Computed values

In3Sb (space group Pmm2), -2.4% biaxial strain in the (100) plane by r2SCAN meta-GGA → V/N 26.8 A^3/atom
L12 Ni3Pt, at 6 GPa by GGA-PBE → V/N 11.9 A^3/atom
AlIn5P5As (space group P3m1, trigonal), +2.4% uniaxial strain along [1-100] by r2SCAN meta-GGA → V/N 25.5 A^3/atom
ordered Ta0.5Nb0.5O2 (space group P2_1/c, monoclinic), -1.5% uniaxial strain along [100] by GGA-PBEsol → V/N 11.6 A^3/atom
PbPtBa (space group P-6m2, hexagonal) by GGA-PBE → V/N 31.3 A^3/atom
Ti2InRbO6 (space group I-42m, tetragonal), at 4 GPa by GGA-PBE → V/N 11.7 A^3/atom
WTi4CN4 (space group P3m1, trigonal) by GGA-PBEsol → V/N 9.8 A^3/atom
Al2Au2Th (space group P4/nmm, tetragonal), -1.5% biaxial strain in the (110) plane by GGA-PBEsol → V/N 19.5 A^3/atom
Sn3Si2C3 (space group Amm2, orthorhombic), at 3 GPa by GGA-PBE → V/N 17.7 A^3/atom
cubic strontium titanate by MACE-MPA-0 (machine-learned potential) → V/N 12.3 A^3/atom; vs expt.: volume = 11.85 Å³/atom (diffraction)
Al4CuRh (space group P4/mmm, tetragonal) by MACE-MPA-0 (machine-learned potential) → V/N 16.6 A^3/atom
AlGa2Sb3 (space group Cm, monoclinic) by PET-OMat-S (machine-learned potential) → V/N 30.1 A^3/atom
Ag3Sb (space group Pmm2, orthorhombic) by DFT-LDA → V/N 18.6 A^3/atom; vs expt.: volume = 18.93 Å³/atom (diffraction)
PbAs2S4 (space group Pnma, orthorhombic) by GGA-PBE → V/N 23.5 A^3/atom; vs expt.: volume = 23.16 Å³/atom (diffraction)
calcite-type magnesium carbonate by r²SCAN+D3(BJ)-ATM → V/N 9.2 A^3/atom; vs expt.: volume = 9.31 Å³/atom (diffraction)
Sn2CuPd5 (space group Pmm2, orthorhombic) by PET-OMat-S (machine-learned potential) → V/N 16.1 A^3/atom